First-principles data

Calculations on KLaS<sub>2</sub> (potassium lanthanum sulfide) (space group #166) (+1.5% uniaxial strain along [1-100]) with r2SCAN meta-GGA yield a lattice constant a of 4.336 Å, a unit cell dimension c of 21.85 Å, a ρ of 3.422 g/cc, an average nearest-neighbor distance ⟨d<sub>NN</sub>⟩ of 3.003 Å, a shortest S nearest-neighbour distance of 2.917 Å and a maximum distance from S to its first-shell neighbors of 3.282 Å. In the lab, unstrained KLaS2 (R-3m) shows a = 4.265, c = 21.929 Å (300 K, diffraction).

With PET-MAD-S 1.6 (machine-learned potential), we obtain for Ga5AlNP5 (space group Cm) a ΔE<sub>f</sub> of -0.5 eV per atom.

Calculations on ClCsKO<sub>2</sub> (space group #8) with SevenNet-0 (machine-learned potential) yield a bulk modulus B<sub>0</sub> of 13 GPa.

With r2SCAN meta-GGA, we obtain for CoNbRhZn (space group #119) (at 20 GPa) a lattice constant a of 3.890 Å, a unit cell dimension c of 6.674 Å, a ρ of 10.53 g/cc, an average nearest-neighbor distance ⟨d<sub>NN</sub>⟩ of 2.563 Å and an average Nb-site bond length (12 nearest neighbors) of 2.625 Å.

With HSE06 hybrid DFT, we obtain for Hf5Au (space group Cmmm) a calculated bandgap energy of 0.0 eV.

Calculations on Sc6Sn2N (space group Fm-3m) with mBEEF yield an average volume per atom of 20 A^3/atom.

With DFT (PBEsol), we obtain for GeSi3 (space group P-4m2) (+3% shear strain between [100] and [001]) (remark: doubtful: the gap is so narrow that the bands may be crossed or inverted) a calculated direct gap E<sub>g</sub>,dir of 0.414 eV.

With MN15-L, we obtain for BeLiO<sub>4</sub>V (space group #82) a calculated direct gap E<sub>g</sub>,dir of 4.632 eV.